When β′-TaRu ((100) biaxial strain, ε = +1%) is calculated with TPSS, the cell volume per atom is 16 Å³/atom. Experiment gives unstrained TaRu (P4/mmm) a volume of 15.96 Å³/atom (diffraction).
When MgSn$_{3}$N (Pm-3m) is calculated with DFT-PBEsol, the mean density of states in a window of roughly ±0.2 eV centred on E$_{F}$ is 0.864 states/eV per atom, the elastic modulus C$_{11}$ is 57.07 GPa, the elastic modulus C$_{12}$ is 67.62 GPa and the elastic modulus C$_{44}$ is -2.86 GPa.
We ran DFT-r2SCAN on Zr6PdSe2 (P-62m) (at 10 GPa) and found that its cell volume per atom is 19 Å³/atom.
We ran MACE-MPA-0 (machine-learned potential) on CoPdSi$_{2}$ (P2$_{1}$) and found that its softest optical mode frequency at q = 0 (negative if unstable) is 81.50 cm⁻¹.
When Pb$_{5}$ZnSTe$_{5}$ (P3m1) is calculated with DFT (LDA), the E$_{form}$ is -0.2 eV atom⁻¹.
We ran rev-vdW-DF2 on Hf$_{2}$SnS$_{5}$Te (P3m1) ((0001) biaxial strain, ε = +3%) and found that its cell volume per atom is 25 Å³/atom.
We ran PET-OMat-S (machine-learned potential) on YIn$_{3}$C$_{3}$ (P6$_{3}$/mmc) and found that its cell volume per atom is 17 Å³/atom.
We ran DFT-PBEsol on BaMnCO3F2 (P63/m) (spins alternating (0001) planes) and found that its net spin moment is 0.0 μ_B/atom.
We ran optB86b-vdW on InAl4N2As3 (I-4m2) and found that its E$_{form}$ is -0.5 eV atom⁻¹.
We ran HSE03 on Na$_{3}$TaF$_{8}$ (C2/c) (external pressure of 2 GPa) and found that its theoretical smallest direct gap is 6.880 eV.
When WCrS$_{6}$ (P4/nmm) is calculated with LAK (remark: doubtful: it includes the strain energy of another functional's geometry), the E$_{form}$ is 0.0 eV atom⁻¹.
When chalcopyrite CdSiAs$_{2}$ (-1% axial strain in the [001] direction) is calculated with BLYP, the theoretical bandgap energy is 0.6 eV. Experimentally, unstrained CdSiAs2 (chalcopyrite, I-42d) has a band gap of 1.6 eV (298 K).